Formula, Symmetry, Case, Functional, Remark, Average volume per atom [Å³ per atom], measured
GeSi₅, Imm2, +1% uniaxial strain along [001], MACE-MPA-0 (machine-learned potential), -, 20.9, -
Sr₃STe₂, I4/mmm, -, PBEsol, -, 33.1, -
Ru2GaP, P4/mmm, -, r²SCAN, -, 12.9, -
TiMo7, P4/mmm, -3% biaxial strain in the (001) plane, PBEsol, -, 14.7, -
CaGeTeSe, P2/m, -, r²SCAN, -, 27.4, -
indium gallium aluminum arsenide InGa₂Al₃As₆, Pmm2, -, PBEsol, -, 23.6, -
gadolinium scandium oxide GdScO₂, R-3m, at 4 GPa, r²SCAN, -, 16.8, -
AlB2-type titanium diboride, P6/mmm, -, r²SCAN, -, 8.5, volume 8.59 Å³/atom (diffraction)
Ag2Se, P212121, -, PET-OMAD-S+D3(BJ) (machine-learned potential), doubtful: it relaxed to a cell whose proportions differ from the given one's by over 8%, 18.0, "volume 19.86 Å³/atom (290 K, diffraction)"
YPd, Cmcm, +2.4% uniaxial strain along [010], MEAM (force field), -, 22.0, -
K₄AuICl₂, P2/m, -, rev-vdW-DF2, -, 35.7, -
strontium lanthanum silver arsenide SrLaAg₂As₂, P-3m1, -, PET-OMat-S (machine-learned potential), -, 24.9, -